Calculated properties

[PBE] zinc-blende aluminum arsenide, +1.5% (001) biaxial strain, out-of-plane dimension fixed: average nearest-neighbor distance ⟨dNN⟩ = 2.507 Å, shortest bond length from As to its first coordination sphere = 2.507 Å, maximum distance from As to its first-shell neighbors = 2.507 Å
[PBEsol] ordered Ga0.5Al0.5As [P3m1], P3m1-type order, 33% pairs of dissimilar atoms: average volume per atom = 22.8 Å^3/atom
[PBEsol] Fe2SiP [Pmc21], ISPIN = 1: DOS near EF (about ±0.2 eV) = 0.752 states/eV per atom
[SevenNet-l3i5 (machine-learned potential)] Cu2ScGaO4 [P-3m1]: lowest zone-center optical phonon frequency (negative if imaginary) = 53.06 1/cm
[PBEsol] EuGaO3 [C2/m]: DOS near EF (about ±0.2 eV) = 0.881 states/eV per atom, spin polarization near the Fermi level = 100 %, isotropic shear modulus μ (Hill approximation) = 49.44 GPa, polycrystalline Young's modulus (Hill) = 132.2 GPa, largest on-site spin moment = 5.962 μ_B
[PBE] ordered PbTe0.5S0.5 [R-3m], (0001)-plane biaxial strain: +3% (remark: without LO-TO splitting): highest phonon wavenumber at q = 0 (without LO–TO splitting) = 151 1/cm
[EAM (force field)] Fe2PtPd9 [P4/mmm]: compression modulus = 200 GPa
[PBEsol] TaNbP2 [Cm]: ΔHf = -1.07 eV atom⁻¹
[PBE+D3(BJ)] PbSnBr6 [R3]: second-order elastic constant C13 = 6.12 GPa, second-order elastic constant C33 = 17.22 GPa, second-order elastic constant C44 = 5.96 GPa, polycrystalline Poisson's ratio ν (Hill average) = 0.299
[LDA] YSc2GaN4 [R-3m] (remark: doubtful: it includes the strain energy of another functional's geometry): ΔHf = -1.75 eV atom⁻¹
[PBEsol] PrCuAl3 [I4mm]: net magnetic moment μ = 0.42 Bohr magnetons per atom
[vdW-DF-cx] HfSnS3Se [P3m1]: calculated lowest direct bandgap = 1.279 eV
[PBEsol] Li4CaCdSi2 [R-3m]: ΔHf = -0.25 eV atom⁻¹
[rev-vdW-DF2] In2Al2N3Sb [P3m1], under 1 GPa pressure: average volume per atom = 16.5 Å^3/atom
[PET-OMat-S (machine-learned potential)] BaSrCr2O6 [Fm-3m], +3% biaxial strain in the (001) plane, other dimensions held: energy relative to the unstrained structure = 18.93 meV atom⁻¹, direction-averaged in-plane stress σip (positive for tension) = 7.612 GPa
[optB88-vdW] Mg2CdO3 [Immm], +3% (001) biaxial strain, out-of-plane dimension fixed: electron band mass = 0.23 m₀
[SevenNet-l3i5+D3(BJ) (machine-learned potential)] Cs2AgGaCl6 [P-3m1], +2.4% axial strain along [0001] at fixed cross-section: energy relative to the unstrained structure = 1.798 meV atom⁻¹, uniaxial stress (tension positive) = 0.810 GPa
[r²SCAN] CoNiGe2 [Pmn21], [001]–[010] shear strain: +2.25%: average nearest-neighbor distance ⟨dNN⟩ = 2.317 Å, shortest bond length from Co to its first coordination sphere = 2.311 Å, maximum distance from Co to its first-shell neighbors = 2.899 Å
[PET-MAD-S 1.6 (machine-learned potential)] ordered BaZr0.5Hf0.5O3 [P4/mmm]: average volume per atom = 14.7 Å^3/atom
[MACE-MPA-0+D3(BJ) (machine-learned potential)] 1T-hafnium disulfide, (0001)-plane biaxial strain: -3%: average volume per atom = 20.6 Å^3/atom
[vdW-DF-cx] wurtzite boron nitride, (11-20)-plane biaxial strain: -1.6%: average volume per atom = 5.8 Å^3/atom [expt.: unstrained BN (F-43m): volume = 5.91 Å³/atom (diffraction)]
[CHGNet 0.3.0 (machine-learned potential)] HfSiO4 [I41/amd]: average volume per atom = 11.0 Å^3/atom [expt.: volume = 10.73 Å³/atom (diffraction)]
[PBEsol] Sr2LaNbO6 [Pmm2], -3% biaxial strain in the (001) plane: energy relative to the unstrained structure = 11.44 meV atom⁻¹, direction-averaged in-plane stress σip (positive for tension) = -3.731 GPa
[r²SCAN] ZnAl6SiN8 [Pm]: calculated lowest direct bandgap = 3.321 eV